Task: estimate the HLE16 result for SnCdK2Cl6 (R3, rhombohedral).
Answer: calculated band gap Eg 3.3 eV

Q: What does r2SCAN50 give for ordered InP0.375Sb0.625 (Cm, monoclinic) (Cm-ordered, unlike-pair fraction 54%)?
A: The calculated band gap Eg is 2.4 eV.

Q: What does optB86b-vdW give for Ni3CoSe2S2 (Cmm2, orthorhombic)?
A: The calculated band gap Eg is 0.0 eV.

Task: estimate the TASK result for Ag2SiSe3 (Cc).
Answer: calculated band gap Eg 2.2 eV

Q: What does TASK give for COSe (R3m) (at 1 GPa)?
A: The calculated band gap Eg is 5.0 eV.

Q: What does HSE06 give for In2Hf2C (R-3m, rhombohedral) ((0001) in-plane biaxial strain of +3%)?
A: The calculated band gap Eg is 0.0 eV.

Q: What does DSH give for Nb2Na3S11 (C2/c, monoclinic)?
A: The calculated band gap Eg is 2.7 eV.

Q: What does rev-vdW-DF2 give for PdPt2Se6 (P-31m, trigonal) (+1.5% shear deformation between [11-20] and [1-100])?
A: The calculated band gap Eg is 0.0 eV.

Task: estimate the HSEsol result for Rh6Ru2Cr (C2/m, monoclinic) (+2.4% biaxial (001) strain at constant perpendicular cell length).
Answer: calculated band gap Eg 0.0 eV

Task: estimate the HSE12s result for hexagonal close-packed elemental lithium.
Answer: calculated band gap Eg 0.0 eV
Experiment gives Li (bcc, Im-3m) a band gap of 0 eV (a metal, no gap).

Task: estimate the vdW-DF-cx result for Ga2Y3Mg (P4/mmm, tetragonal).
Answer: calculated band gap Eg 0.0 eV

Task: estimate the HSE06 result for BiAlPt2ZrHf (I-4, tetragonal) (under uniaxial strain of -1% in the [001] direction).
Answer: calculated band gap Eg 1.2 eV

Task: estimate the HSE06 result for K2NiF4-type dicalcium germanate (+1.5% biaxial (100) strain at constant perpendicular cell length).
Answer: calculated band gap Eg 4.8 eV

Q: What does HSE06 give for ordered Sn0.5Ge0.5Pb2 (P-3m1, trigonal) (P = 1 GPa)?
A: The calculated band gap Eg is 0.0 eV.

Task: estimate the LDA result for In2Sb4N3P3 (P3m1).
Answer: calculated band gap Eg 0.0 eV

Q: What does rev-vdW-DF2 give for delta-gallium monoselenide (+2.4% shear deformation between [11-20] and [0001])?
A: The calculated band gap Eg is 0.7 eV.
In experiments on GaSe (P63mc), the band gap is 3.5 eV (film, 1 layer, 77 K, scanning tunnelling spectroscopy).